crystal	symmetry	system	method	remark	result	expt.
In₂La₃Ge	P3̄m1	-	DFT-HSE06	-	energy of formation -0.67 eV/atom	-
VPd2Au	P4/mmm	+1.5% uniaxial strain along [100]	rSCAN	-	density of states within about 0.2 eV of the Fermi level 0.843 states/eV per atom; mean Fermi velocity 4.198 10⁵ m/s	-
chalcopyrite zinc silicon nitride	-	-2% equibiaxial strain in (110)	PET-OMat-S (machine-learned potential)	-	volume 10.2 Å³/atom	-
ZnHgSSe	P3m1	+3% biaxial strain parallel to (0001), zero out-of-plane strain	DFT-HSE06	-	computed band gap 0.76 eV	-
Nb₂TaC₂	R3̄m	-	DFT-r2SCAN	-	density of states within about 0.2 eV of the Fermi level 0.337 states/eV per atom; Drude plasma energy (mean over directions) 5.054 eV; Drude plasma energy (in the basal plane) 4.550 eV; Drude plasma energy (along c) 5.934 eV; resistivity times mean free path, ρλ (mean over directions) 12.90 10⁻¹⁶ Ω m²; resistivity times mean free path, ρλ (in the basal plane) 15.27 10⁻¹⁶ Ω m²	-
KS₈	I4̄m2	-	DFT-PBEsol	-	density of states within about 0.4 eV of the Fermi level 0.388 states/eV per atom	-
PbBaFr₂F₆	R3	-	DFT-r2SCAN	-	energy of formation -3.12 eV/atom	-
Na2AlGaSe4	I-4	-	PET-OMAD-S (machine-learned potential)	-	volume 25.9 Å³/atom	-
Hf₄CN₃	Cmmm	-	DFT (LDA)	-	density of states within about 0.2 eV of the Fermi level 0.255 states/eV per atom	-
InAl2S3	C2/m	-	r2SCAN+D3(BJ)	without LO-TO splitting	top optical phonon 484 cm-1	-
AlPt₅	P6̄2m	-	DFT-r2SCAN	-	density of states within about 0.2 eV of the Fermi level 0.887 states/eV per atom	-
AuCs₂H₅	I4mm	-	PBEsol+D3	without LO-TO splitting	top optical phonon 2038 cm-1	-
Nb₂Cu₄TlKS₈	Pm	-	DFT-HSE06	-	energy of formation -0.86 eV/atom	-
Ir4Cu3	R3	at 20 GPa	optB88-vdW	-	density of states within about 0.2 eV of the Fermi level 0.907 states/eV per atom	-
B2 CoGa	Pm-3m	+2% uniaxial strain along [001]	DFT-r2SCAN	-	volume 11.5 Å³/atom	unstrained CoGa (Pm-3m): volume = 11.98 Å³/atom (diffraction)
HfTi2SiC4	P3m1	-	DFT-PBEsol	-	mean electron mass 0.61 m_e	-